Eu5V3O7S6 (Pmmn): calculated and measured properties

Volume: measured: 15.28 Å³/atom (diffraction) | calculated: r2SCAN 15.74 Å³/atom